## Ge1 O8 Ti3 (P3)
PBEsol results
calculated density: 2.058 g/cm3
average nearest-neighbor distance: 1.776 Å
cell length a: 5.801 Å
c: 9.532 Å
⟨d⟩ from the Ti site to its 4 NNs: 1.803 Å

## Co1 Ga5 Y1 (P4/mmm), +4.5% biaxial strain in the (001) plane, other dimensions held
PBE results
electronic density of states near the Fermi level (within about 0.2 eV): 0.358 states/eV per atom
energy difference ΔE with respect to the unstrained lattice: 37.54 meV/atom
average in-plane stress (σ$_{xx}$ + σ$_{yy}$)/2 (tensile > 0): 7.119 GPa

## Cu1 O4 Zn3 (P3m1)
MACE-MPA-0 (machine-learned potential) results
arithmetic mean of the Voigt and Reuss shear moduli: 31.05 GPa
E$_{Hill}$: 86.19 GPa
C$_{11}$: 178.2 GPa
C$_{12}$: 116.6 GPa
C$_{13}$: 95.65 GPa
C$_{33}$: 183.5 GPa

## Mo6 Ta1 Ti1 (P4/mmm), at 6 GPa
PBE results
electronic density of states near the Fermi level (within about 0.2 eV): 0.573 states/eV per atom

## K2TaNbO6 (P-31c)
HSE06@PBE results
calculated bandgap energy: 5.80 eV
experiment: KTa0.5Nb0.5O3 (alloy): band gap 3.6 eV

## Co1 Fe1 Ni1 Ti1 (Pmm2)
vdW-DF-cx results
net magnetization: 0.82 μB/atom

## HfSe2 (P63/mmc)
optB88-vdW results
B$_{0}$: 37 GPa

## Al3 As4 Ga4 N3 (R3m)
PBE results
electronic density of states near the Fermi level (within about 0.4 eV): 0.116 states/eV per atom

## As1 Ba1 Bi1 Mn1 (I4/mmm)
PBE results
maximum local spin moment: 3.744 μB

## CuPt-ordered In$_{0.5}$Ga$_{0.5}$Sb (R3m), at 2 GPa
PET-OMAD-S+D3(BJ) (machine-learned potential) results
lowest optical phonon frequency at Γ (imaginary shown as negative): 28.25 cm-1

## BiSb3Se6 (R3m), +2.25% shear strain between [1-100] and [0001]
PBE+D3 results
energy difference ΔE with respect to the unstrained lattice: 0.956 meV/atom
shearing stress (τ): 0.503 GPa

## N2 O3 Ti3 (Cmc2$_{1}$)
MACE-MPA-0 (machine-learned potential) results
formation energy from the elements: -2.41 eV/atom

## chalcopyrite CuInS$_{2}$, -2% biaxial strain in the (100) plane
PBE results
atomic volume: 21.5 Å³ per atom
experiment: unstrained CuInS2 (I-42d): volume 21.04 Å³/atom (diffraction)

## ordered InAs$_{0.25}$P$_{0.75}$ (P$\bar{4}$3m)
r2SCAN results
arithmetic mean of the Voigt and Reuss shear moduli: 33.19 GPa
E$_{Hill}$: 85.17 GPa
C$_{11}$: 94.15 GPa
C$_{12}$: 51.11 GPa
C$_{44}$: 44.37 GPa

## WC-type TaC (P$\bar{6}$m2)
LDA results
formation energy from the elements: -0.26 eV/atom
experiment: TaC (Fm-3m): formation enthalpy -143.6 kJ/mol (298 K)

## GeSi9 (R3m), -1% uniaxial strain along [1-100]
Tersoff (force field) results
energy difference ΔE with respect to the unstrained lattice: 0.884 meV/atom
uniaxial stress (tension positive): -1.392 GPa